DFT results

When FeBr3 in R-3 (at 1 GPa) is calculated with rVV10, the calculated energy gap is 0.39 eV.
When Cu7PtAu in Imm2 (+1.6% biaxial strain in the (100) plane) is calculated with PBEsol, the calculated energy gap is 0.00 eV.
When Ca3Cd2Ge4 in C2/m is calculated with HSE06, the calculated energy gap is 0.00 eV.
When In2Al4PSb5 in P3m1 is calculated with HSE06, the calculated energy gap is 0.27 eV.
We ran TASK on ordered Ga₀.₅Al₁.₅NAs in No. 8 ((010) biaxial strain, ε = -0.5%) and found that its calculated energy gap is 0.74 eV.
When InAl4Sb5 in Imm2 is calculated with OFR2, the calculated energy gap is 1.18 eV.
When BaSe₃Ti in No. 156 is calculated with PBEsol, the calculated energy gap is 0.50 eV. In experiments on BaSe3Ti (P31c), the band gap is 0.2 eV (lowest absorption edge in polarised infrared transmission).
When Bi₃ClO₄ in No. 123 (using the Bi₃O₄Br cell parameters) is calculated with DD-RSH-CAM, the calculated energy gap is 2.63 eV. As measured, unstrained Bi3ClO4 (phase not stated) has a band gap of 2.8 eV.
We ran PBEsol on ordered In₀.₂Al₀.₈As₀.₈Sb₀.₂ in No. 160 ((0001) biaxial strain, ε = -0.5%) and found that its calculated energy gap is 0.50 eV.
We ran HSE06 on Hf₂NbSe₃Te₃ in No. 156 ((0001) biaxial strain, ε = +2%) and found that its calculated energy gap is 0.00 eV.
We ran B1WC on CaRhO6Br in P312 (+2.4% biaxial strain in the (0001) plane, other dimensions held) and found that its calculated energy gap is 2.20 eV.
We ran r2SCAN on Ni₂P₄Pd₂Ti₃ in No. 6 and found that its calculated energy gap is 0.00 eV.
When Al₄Ni₃Ru₂W in No. 99 is calculated with WC, the calculated energy gap is 0.00 eV.
We ran PBEsol on 1T-PtS₂ and found that its calculated energy gap is 0.51 eV. Experimentally, it has a band gap of 0.95 eV.
When ORb₂ in No. 62 is calculated with DD-r2SCANH, the calculated energy gap is 4.48 eV.
We ran PBEsol on AlB2-type B₂Zr in No. 191 (uniaxially strained by +2% along [0001], zero transverse strain) and found that its calculated energy gap is 0.00 eV.